| compound | space group | system | functional | calculated energy gap [eV] | lab value |
|---|---|---|---|---|---|
| NiHfF7 | P2/c, #13 | - | HSE06 | 3.23 | - |
| LiGe10MoTe8Se4 | P3m1 | - | HSE06 | 0.48 | - |
| Na3Ge3SbSi2O14 | P321, #150 | - | HSE06 | 4.25 | - |
| Sr3Ca3CuNi4O15 | R3 | - | HSE06 | 2.68 | - |
| ZnHfO3 | R-3, #148 | - | HSE06 | 5.74 | - |
| Na8Sn4O11 | P1, #1 | - | HSE06 | 2.18 | - |
| Pt3PbSn5 | C2/c, #15 | - | r2SCAN | 0.00 | - |
| ordered In0.25Ga0.75Te | P2/m, #10 | - | HSE06 | 1.45 | - |
| BaCHF2 | P-3, #147 | - | HSE06 | 4.99 | - |
| CaBe2N2 | I4/mcm, #140 | - | HSE06 | 2.49 | - |
| RaAgAuGeS4 | P21212, #18 | - | HSE06 | 2.10 | - |
| CuAu-ordered In0.5Ga0.5P | - | - | HSE06 | 1.82 | In0.5Ga0.5P (phase not stated): band gap 1.8 eV |
| Sr23HgSi8O40 | P2, #3 | - | HSE06 | 4.13 | - |
| CdGeP2 chalcopyrite | - | - | DD-RSH-CAM with spin-orbit coupling | 1.70 | band gap 1.72 eV (chalcopyrite, 298 K, direct) |
| ordered In0.75Al0.25P | P-43m, #215 | - | HSE06 | 2.07 | In0.75Al0.25P (alloy, P63mc): band gap 2.05 eV (nanostructure, 300 K, cathodoluminescence) |
| WNiB | P-62m | - | r2SCAN | 0.00 | - |
| KYGeS3 | Pnma, #62 | - | r2SCAN+rVV10 | 1.37 | - |
| K4SiSeS3 | P-43n, #218 | - | r2SCAN+rVV10 | 3.51 | - |
| HgSO4 | Pmn21, #31 | - | HSE06 | 3.22 | band gap 4.13 eV (298 K, UV-Vis-NIR transmittance) |
| MgAl2SnSb4 | I-4, #82 | - | r2SCAN | 0.57 | - |
| Sc6Hf2N7 | P-3m1, #164 | - | PBEsol | 0.00 | - |
| Y2RuRh | Fm-3m, #225 | - | r2SCAN | 0.00 | - |
| ordered GaAs0.875P0.125 | F-43m, #216 | - | an optimally tuned hybrid with spin-orbit coupling | 1.46 | - |
| ZrMo2O8 | P4/nnc, #126 | - | HSE06 | 4.34 | - |
| GeSb4Te4 | P-3m1, #164 | - | HSE06 | 0.00 | - |
| chalcopyrite BeSnAs2 | - | - | G0W0 with spin-orbit coupling | 1.40 | - |
| Cs2Cd3Te4 | Ibam, #72 | start: r²SCAN | GW (G₀W₀@r2SCAN) | 2.97 | band gap 2.45 eV (direct) |
| Mg4Zr5 | P63/mmc, #194 | - | r2SCAN | 0.00 | - |
| K(HNO3)2(NO3) | P1 | - | HSE06 | 4.80 | - |
| Ag15Mg8GaSi8Se32 | P-4, #81 | - | HSEsol | 0.96 | - |
| ScBC | P63/mmc | - | r2SCAN | 0.00 | - |
| Ca3Pb4Se7 | R3, #146 | - | HSE06 | 2.10 | - |